Simulation summary

Sr₂ZnN₂ (space group I4/mmm, No. 139) by DFT-PBE (remark: doubtful) => hole mass (harmonic mean over directions) 0.776 m_e
stishovite (SiO2) (space group P42/mnm), at 4 GPa by TASK => hole mass (harmonic mean over directions) 1.238 m_e
ordered Ga₀.₅Al₀.₅P (space group P4̄m2, No. 115), (110) in-plane biaxial strain of +3.6%, no out-of-plane cell relaxation by DFT-PBE => hole mass (harmonic mean over directions) 0.247 m_e
cubic diamond (C), (001) biaxial strain, ε = +2% by GLLB-SC => hole mass (harmonic mean over directions) 0.328 m_e; vs experiment: unstrained C (diamond, Fd-3m): hole mass = 1.1 m_e (300 K)
geikielite (MgTiO₃) (space group R3̄, No. 148) by DFT (LDA) (remark: doubtful) => hole mass (harmonic mean over directions) 2.384 m_e
cubic GaP, pressure: 4 GPa by DFT-PBE => hole mass (harmonic mean over directions) 0.209 m_e; vs experiment: GaP (F-43m) at ambient pressure: hole mass = 0.6 m_e (single value)
ZrSiC₂ (space group P3m1, No. 156), ε_[112̄0] = +1.2%, uniaxial by PW91 (remark: doubtful) => hole mass (harmonic mean over directions) 0.311 m_e
ZnO (space group F-43m), -2% biaxial strain in the (001) plane by DFT-PBEsol => hole mass (harmonic mean over directions) 0.334 m_e, shear modulus (Hill average) 36.94 GPa, Young's modulus (Hill average) 102.5 GPa, energy relative to the unstrained cell 3.469 meV/atom, mean in-plane stress, positive in tension -2.025 GPa; vs experiment: unstrained ZnO (P63mc): Young's modulus = 123.5 GPa (ceramic, pore-free); unstrained ZnO (wurtzite, P63mc): hole mass = 0.59 m_e; unstrained ZnO (zincite, P63mc): shear modulus = 44.2 GPa (polycrystal, 298 K, 99% dense, ultrasonic interferometry)
K₂PtBr₄ (space group P4/mmm, No. 123) by LAK (remark: doubtful) => hole mass (harmonic mean over directions) 2.352 m_e
rock-salt KBr (space group Fm-3m) by r²SCAN+D3(BJ) => hole mass (harmonic mean over directions) 1.367 m_e
Hg₃PbF₈ (space group Pm3̄m, No. 221) by DFT (LDA) => hole mass (harmonic mean over directions) 2.337 m_e, shear modulus (Hill average) 23.03 GPa, Young's modulus (Hill average) 64.68 GPa, highest zone-centre vibration of the computed cell 366.1 cm⁻¹, Poisson's ratio (Hill average) 0.404, longitudinal speed of sound in a polycrystal 3.902 km/s
zinc-blende ZnS (space group F4̄3m, No. 216), (001) biaxial strain, ε = +0.8% by rev-vdW-DF2 => hole mass (harmonic mean over directions) 0.352 m_e, energy relative to the unstrained cell 0.624 meV/atom, mean in-plane stress, positive in tension 0.674 GPa; vs experiment: unstrained ZnS (zincblende, F-43m): hole mass = 0.59 m_e (300 K)
cuprite (Cu₂O), (001) in-plane biaxial strain of +1%, no out-of-plane cell relaxation by PBE+D3 => hole mass (harmonic mean over directions) 0.358 m_e; vs experiment: unstrained Cu2O (Pn-3m): hole mass = 0.58 m_e (cyclotron resonance)
Sc₂GaN₃ (space group I4/mmm, No. 139) by DFT (LDA) (remark: doubtful: the gap is so narrow that the bands may be inverted) => hole mass (harmonic mean over directions) 0.344 m_e
β-SiC, ε_[110] = +1.2%, uniaxial by DFT-PBEsol => hole mass (harmonic mean over directions) 0.490 m_e, energy relative to the unstrained cell 1.841 meV/atom, uniaxial stress, positive in tension 5.282 GPa; vs experiment: unstrained SiC (3C, F-43m): hole mass = 0.45 m_e
Li₂CuSb (space group F4̄3m, No. 216), uniaxial [111] strain of +2%, laterally clamped by DFT-PBEsol => hole mass (harmonic mean over directions) 0.138 m_e, energy relative to the unstrained cell 2.373 meV/atom, uniaxial stress, positive in tension 2.610 GPa
InGaAlN₃ (space group P3m1, No. 156) by RPBE (remark: doubtful) => hole mass (harmonic mean over directions) 0.421 m_e
Ga₂AlP₂As (space group I4̄m2, No. 119) by DFT (LDA) => hole mass (harmonic mean over directions) 0.204 m_e
ordered Sc₀.₅Al₀.₅N (space group P4̄m2, No. 115), in the GaAlN₂ lattice by DFT-PBEsol => hole mass (harmonic mean over directions) 1.636 m_e
Au₂S (space group Pn3̄m, No. 224), pressure: 4 GPa by rSCAN => hole mass (harmonic mean over directions) 0.423 m_e
CaZn₂P₂ (space group P3̄m1, No. 164), ε_[0001] = -2%, uniaxial by RPBE+D3 => hole mass (harmonic mean over directions) 0.239 m_e, energy relative to the unstrained cell 2.567 meV/atom, uniaxial stress, positive in tension -2.049 GPa
half-Heusler TiCoSb (space group F4̄3m, No. 216), (001) biaxial strain, ε = -1.2% by GLLB-SC => hole mass (harmonic mean over directions) 0.731 m_e; vs experiment: unstrained TiCoSb (half-Heusler C1b, F-43m): hole mass = 0.59 m_e (single crystal, light holes, ARPES)
half-Heusler TiNiGe, pressure: 6 GPa by DFT (LDA) (remark: doubtful) => hole mass (harmonic mean over directions) 0.885 m_e
wulfenite (PbMoO₄) by DFT (LDA) => hole mass (harmonic mean over directions) 1.219 m_e